DFT results

CaGa$_2$As$_2$ in R-3m, -2% uniaxial strain along [11-20]
functional: PET-OMAD-S (machine-learned potential)
energy relative to the unstrained structure: 2.892 meV atom⁻¹
uniaxial stress σ (positive in tension): -2.036 GPa

WMoSe4 in P-6m2, -1.5% uniaxial strain along [0001]
functional: GW (G₀W₀@PBE)
calculated energy gap: 1.08 eV
measured: Mo0.5W0.5Se2 (monolayer, P63/mmc): optical gap = 1.57 eV (monolayer, 300 K, photoluminescence)

ordered ReS0.5Se1.5 in P3m1
functional: DFT (LDA)
remark: doubtful: it includes the strain energy of another functional's geometry
ΔE$_f$: -0.23 eV per atom

CuFeI4 in Cm, -4.5% biaxial strain in the (001) plane, other dimensions held
functional: DFT (LDA)
DOS near E$_F$ (about ±0.2 eV): 1.067 states/eV per atom
spin polarisation near the Fermi level: -28.18 %
maximum spin magnetic moment on a single atom: 3.161 Bohr magnetons

BiSbSeTe$_2$ in Cm
functional: PBE+D3(BJ)
V/N: 30.7 Å3/atom

NiPdSi$_2$ in P2$_1$
functional: PET-OMat-S (machine-learned potential)
V/N: 13.0 Å3/atom

TiMo$_3$S$_6$Se$_2$, sheet, +3% biaxial strain in its plane
functional: hybrid DFT (HSE06)
remark: doubtful: the step to a band edge, which was taken from another method's bands, may not hold here
EA: 5.80 eV

YGaAlN3 in P3m1
functional: DFT (r2SCAN)
average high-frequency dielectric constant: 5.930

PbZnSSe in P3m1, at 2 GPa
functional: HSE06@PBE
calculated energy gap: 1.27 eV

ordered As$_2$Se$_{0.5}$S$_{0.5}$ in Pc, at 1 GPa
functional: DFT (r2SCAN)
DOS near E$_F$ (about ±0.4 eV): 0.298 states/eV per atom

SnPbZrRuO6 in Imm2
functional: DFT (r2SCAN)
net magnetic moment μ: 0.20 μB per atom

TiSiC$_2$ in P3m1, on the lattice of MoSiC2
functional: DFT-PBE
mean nearest-neighbor separation: 1.939 Å
⟨d$_{NN}$⟩ (Ti site, 4-fold coordination): 2.025 Å

ZnSiTe$_3$, sheet
functional: DFT (LDA)
remark: without LO-TO splitting
maximum zone-center phonon frequency (no LO-TO splitting): 347 1/cm

W$_2$MoO$_9$ in Cmmm, +1.6% biaxial strain in the (001) plane, other dimensions held
functional: DFT-PBEsol
remark: doubtful: the gap is so narrow that the bands may be inverted
conduction-band effective mass: 0.23 m₀

FeCo$_4$ in I4/mmm, -1% uniaxial strain along [100]
functional: DFT-PBE
net magnetic moment μ: 1.77 μB per atom
measured: unstrained Fe0.2Co0.8 (alloy): saturation moment per atom = 1.95 μB

VB in Fm-3m
functional: DFT-PBE
theoretical density: 5.230 g/cc
mean nearest-neighbor separation: 2.140 Å
lattice parameter along the a axis: 4.281 Å
⟨d$_{NN}$⟩ (B site, 6-fold coordination): 2.140 Å
measured: VB (Cmcm): density = 5.6 g/cm³ (specific gravity)